We ran DFT-HSE06 on Mg2SnGeP4 (I-4, no. 82) and found that its net moment is 0.00 μB per atom.

When CsYSc4Zr2N8 (R-3m, no. 166) is calculated with DFT-PBEsol, the density is 5.55 g/cm³ and the energy above competing phases is 70 meV/atom.

When NaAlS2 (R-3m, no. 166) is calculated with DFT-HSE06, the theoretical least direct gap is 4.12 eV.

We ran DFT-r2SCAN on PtGeSe (P2_13, no. 198) (elements: metals) and found that its energy of the cheapest swap of two unlike atoms is 4.21 eV.

When Li3TeF (Pm-3m, no. 221) is calculated with DFT-r2SCAN, the volume is 14.8 Å³ per atom.

When LiCu3Ti2O6 (C2/m) is calculated with DFT-HSE06, the theoretical least direct gap is 2.66 eV, the density is 4.83 g/cm³ and the energy above competing phases is -10 meV/atom.

We ran DFT-r2SCAN on Ir3Sn7 (Im-3m, no. 229) and found that its theoretical band gap is 0.00 eV.

We ran DFT-r2SCAN on ZrSi2-type titanium digermanide and found that its energy of formation is -0.40 eV per atom.

When Ca3V2H4Si2O8 (P-1) is calculated with DFT-r2SCAN, the net moment is 0.00 μB per atom.

When K(Ba) in Ba3PtZrSe2S4 (P2_1/c, no. 14) is calculated with r2SCAN, against HSE06's band edges, the defect's donor level, below the conduction-band bottom is 2.01 eV, the defect's deepest level, from the nearer band edge is 0.47 eV, the defect's acceptor level, above the valence-band top is 0.47 eV, the defect's classical barrier to capture is 1.17 eV and the peak energy of the acceptor's emission is 1.53 eV.

We ran DFT-r2SCAN on tantalum monophosphide (I4_1md, no. 109) and found that its density is 11.19 g/cm³, its energy above competing phases is -189 meV/atom, its cohesive energy is 6.70 eV/atom and its states at Fermi level is 0.04 per eV per atom. Experimentally, it has a density of 11.15 g/cm³ (tetragonal).

We ran DFT-HSE06 on Ac3SbTe3 (P2_13, no. 198) and found that its theoretical band gap is 1.37 eV.

When Bi12GeO20 (I23) is calculated with DFT-r2SCAN, the volume is 16.0 Å³ per atom. In experiments on it, the volume is 15.82 Å³/atom (diffraction).

We ran r2SCAN+U on CdNi3F8 (R-3) and found that its energy of formation is -2.33 eV per atom.

When Zr2GeAs (Cmcm) is calculated with DFT-r2SCAN, the volume is 19.6 Å³ per atom.

We ran DFT-r2SCAN on MgWO4·H2O (Pnma, no. 62) and found that its energy of formation is -2.09 eV per atom.